We ran r2SCAN on BaPa2O6 (space group R32, no. 155) and found that its ρ_calc is 7.11 g/cc and its energy of cohesion is 7.19 eV per atom.
When CoF3 (space group I41/a, no. 88) is calculated with r2SCAN+U, the energy change from FM to the most stable non-FM ordering is -95 meV per magnetic atom.
We ran RPBE on BeB2C2 (space group Pmmn, no. 59) (compare: elements) and found that its E_g (RPBE) is 0.30 eV.
When VO (Fm-3m) is measured, the volume is 8.74 Å³/atom (diffraction). We ran r2SCAN+U on VO (space group P3m1, no. 156) and found that its volume is 10 Å³/atom.
When TiTc2Ga (space group Fm-3m, no. 225) is calculated with r2SCAN, the volume is 14 Å³/atom.
We ran r2SCAN on ZnRu2O4 (space group Fd-3m, no. 227) and found that its largest local moment is 0.71 μ_B, its saturation magnetization is 0.30 T, its Fermi-level spin polarization magnitude is 100 % and its energy change from FM to the most stable non-FM ordering is 30 meV per magnetic atom.
We ran HSE06 on SrN2 (space group I4/mmm, no. 139) (no spin) and found that its calculated band gap is 0.0 eV.
We ran HSE06 on KB3O5 (space group Pmc21, no. 26) and found that its calculated band gap is 5.9 eV.
When Tb6OsIr (space group Pmc21, no. 26) is calculated with r2SCAN, the ρ_calc is 10.35 g/cc, the energy above the lowest-energy combination of other phases is -1 meV atom⁻¹ and the density of states at the Fermi energy is 0.89 per eV per atom.
When CaCo2O4 (space group Pm) is calculated with r2SCAN+rVV10, the volume is 11 Å³/atom.
When Hg4B6O11 (space group C2, no. 5) is calculated with r2SCAN+rVV10, the ΔH_f is -1.9 eV per atom.
We ran a test of r2SCAN+U's magnetic order (no splitting calculated) on Rb2FeO4 (space group Pnma, no. 62) and found that its average altermagnetic spin splitting (HSE06) is 0.000 eV.
When CsP2O4N (space group Pmn21, no. 31) is calculated with HSE06, the calculated band gap is 6.4 eV.
In experiments on AgCl (Fm-3m), the smallest direct gap is 5.15 eV and the density is 5.59 g/cm³ (rock salt). We ran HSEsol on rocksalt AgCl (space group Fm-3m, no. 225) and found that its calculated direct gap E_g^dir is 4.49 eV, its ρ_calc is 5.78 g/cc and its energy above the lowest-energy combination of other phases is -84 meV atom⁻¹.
We ran PBE on CsCa4Bi3 (space group P4/mmm, no. 123) and found that its calculated direct gap E_g^dir is 0.58 eV.
We ran r2SCAN+rVV10 on NaYCr2N4 (space group I-4, no. 82) and found that its calculated band gap is 0.0 eV.
When Tl2Ba2CaCu2O8 (I4/mmm) is measured, the volume is 14.52 Å³/atom (diffraction). When Tl-2212 (Tl2Ba2CaCu2O8) is calculated with r2SCAN, the volume is 15 Å³/atom.
We ran PBE force theorem, mean field on Hf2MnFe3 (space group P63/mmc, no. 194) (transition: Curie) and found that its mean-field Curie temperature from the magnetic force theorem is 1027 K.
We ran r2SCAN on KTl (space group R-3, no. 148) (no spin) and found that its volume is 43 Å³/atom.
As measured, GdPt (Pnma) has a saturation moment per atom of 3.35 μB (polycrystal, 4.2 K, spontaneous magnetization). We ran PBE on GdPt (space group Fm-3m, no. 225) and found that its total magnetic moment per atom is 0.0 Bohr magnetons per atom.
We ran r2SCAN on Li5OCl3 (space group P4/mmm, no. 123) and found that its volume is 14 Å³/atom.
We ran r2SCAN+U on Na3PbCr3O8 (space group R-3m) and found that its volume is 12 Å³/atom.
When Na3GdF6 (space group P21/m) is calculated with r2SCAN+rVV10 (remark: the magnetic order is undecided), the total magnetic moment per atom is 0.0 Bohr magnetons per atom.
We ran r2SCAN on La2FeReN5 (space group P4/mcc, no. 124) and found that its largest local moment is 2.12 μ_B, its saturation magnetization is 0.22 T, its Fermi-level spin polarization magnitude is 52 % and its energy change from FM to the most stable non-FM ordering is 57 meV per magnetic atom.
We ran HSE06 on SrCaPb (space group Pnma, no. 62) and found that its calculated direct gap E_g^dir is 0.62 eV.
When SiH3Br (space group Cmc21, no. 36) is calculated with PBE+D3, the ΔH_f is -0.2 eV per atom.
When Sr2NbMoO6 (space group I4/m, no. 87) is calculated with r2SCAN+U, the largest local moment is 1.62 μ_B, the saturation magnetization is 0.00 T and the energy change from FM to the most stable non-FM ordering is -62 meV per magnetic atom.
We ran a test of r2SCAN's magnetic order (no splitting calculated) on CuO (space group C2/c, no. 15) and found that its average altermagnetic spin splitting (HSE06) is 0.000 eV.
When Li2CrN2 (space group P21/c, no. 14) is calculated with r2SCAN, the ΔH_f is -0.7 eV per atom.
We ran r2SCAN on VMo2N3 (space group P63/mmc) and found that its ρ_calc is 8.14 g/cc, its energy of cohesion is 5.79 eV per atom and its density of states at the Fermi energy is 0.40 per eV per atom.
We ran r2SCAN on Ba3ZnON2 (space group P4/mmm, no. 123) and found that its ρ_calc is 5.60 g/cc, its energy above the lowest-energy combination of other phases is 9 meV atom⁻¹ and its energy of cohesion is 4.07 eV per atom.
We ran PBE on ordered Ba1.5Ca0.5Si (space group P21/m, no. 11) and found that its ΔH_f is -0.4 eV per atom.